Computed values

TaNi [P63/mmc], Pd substituting for Ni, 1 in 18
functional: r2SCAN+rVV10
electronic density of states near the Fermi level (within about 0.4 eV): 1.022 states/eV per atom

VTlF2 [R-3m], (11-20) surface, 6.5 Å film
functional: PBEsol
magnetic moment per atom: 0.7 μB per atom

Cu$_2$AgNi [No. 160]
functional: HSE06
theoretical energy gap: 0.0 eV

Mg3ZnO4 [R3m], Ag substituting for Mg (site 2 of 6), 5.56% Ag
functional: r²SCAN
lattice constant a: 2.986 Å
unit cell dimension c: 59.67 Å
average nearest-neighbor distance at the 6-coordinate dopant site: 2.277 Å
relative change in mean atomic volume: 1.450 %

Co$_7$Cr [No. 225], neutral chromium monovacancy, supercell size: 32 atoms
functional: r²SCAN
remark: doubtful
total magnetic moment per cell: 55.06 μ_B

Sr2SiO4 [Fddd]
functional: PBEsol
volume per atom: 15 Å3/atom

PdCo$_9$B$_4$P$_2$ [No. 1], two dopants in close proximity
functional: HSE06
electronic density of states near the Fermi level (within about 0.4 eV): 0.159 states/eV per atom
spin polarisation of the electronic states near the Fermi level: 25.24 %
total magnetic moment per cell: 24.02 μ_B
largest atomic spin magnetic moment: 1.728 μ_B

Ga$_2$Mg$_6$N [No. 225]
functional: MS-PBEl
remark: doubtful: it includes the strain energy of another functional's geometry
formation energy per atom: -0.2 eV atom⁻¹

LaO3 [Cmcm]
functional: r2SCAN+D3(BJ)-ATM
formation energy per atom: -2.3 eV atom⁻¹

PuH$_3$ (plutonium(III) hydride) [No. 164], zirconium incorporated on the plutonium sublattice, 1 out of 12
functional: PBEsol
lattice constant a: 3.627 Å
unit cell dimension c: 6.477 Å
average nearest-neighbor distance at the 11-coordinate dopant site: 2.135 Å
relative change in mean atomic volume: -2.342 %

VTi$_4$C$_2$N$_3$ [No. 160]
functional: HSE06
electronic density of states near the Fermi level (within about 0.4 eV): 0.293 states/eV per atom

AlCu$_2$Co [No. 160], (11$\bar{2}$0) surface, 5.2 Å slab
functional: r²SCAN
workfunction: 4.3 eV

WCa$_3$N$_3$ [No. 176]
functional: PBEsol
lattice constant a: 7.428 Å
unit cell dimension c: 5.016 Å
D$_{calc}$: 4.795 g/cm^3
nearest-neighbor distance averaged over all atoms: 2.118 Å
minimum distance between any two atoms: 1.860 Å

Nb$_2$C (niobium hemicarbide) [No. 164], ruthenium incorporated on the niobium sublattice, 1 out of 18
functional: HISS
electronic density of states near the Fermi level (within about 0.4 eV): 0.270 states/eV per atom

Nb$_2$F$_5$ [No. 229], neutral niobium monovacancy, supercell size: 42 atoms
functional: PBEsol
remark: doubtful: the average over energy may be far from the value at the Fermi level itself, and can even change the other way
electronic density of states near the Fermi level (within about 0.4 eV): 0.263 states/eV per atom

Cu$_3$NiZr$_2$Si$_4$ [No. 115], palladium incorporated on the copper sublattice (site 1 of 3), 1 out of 12
functional: r2SCAN+SOC
electronic density of states near the Fermi level (within about 0.4 eV): 0.268 states/eV per atom

Nb$_2$GaC (niobium gallium carbide) [No. 166], neutral antisite niobium on the gallium sublattice, vs. pure elements, 28 atoms/cell
functional: PET-OMat-S (machine-learned potential)
defect formation energy: 0.3 eV

CuO (copper monoxide) [No. 131]
functional: r²SCAN
theoretical energy gap: 0.0 eV

Al$_3$InB$_4$As$_8$ [No. 8], neutral antisite aluminum on the arsenic sublattice (site 1 of 8), supercell size: 48 atoms
functional: HSE12
electronic density of states near the Fermi level (within about 0.4 eV): 0.058 states/eV per atom

Hg$_3$Sr [No. 194]
functional: v2-sregTM
electronic density of states near the Fermi level (within about 0.2 eV): 0.499 states/eV per atom

In$_5$TiZr$_4$ [No. 123], (110) surface, 8.7 Å slab
functional: HSE06
workfunction: 3.9 eV

PtRhCa$_6$ [No. 38]
functional: HSE06
electronic density of states near the Fermi level (within about 0.4 eV): 0.482 states/eV per atom

SnCdAg$_2$S$_2$Se$_2$ [No. 42], arsenic incorporated on the sulfur sublattice, 1 out of 8
functional: HSE06
remark: doubtful: it includes the strain energy of another functional's geometry
substitution energy E$_{sub}$: 1.7 eV

Co$_3$W [No. 59]
functional: MACE-MPA-0 (machine-learned potential)
volume per atom: 12 Å3/atom
measured: Co3W (P63/mmc): volume = 11.69 Å³/atom (diffraction)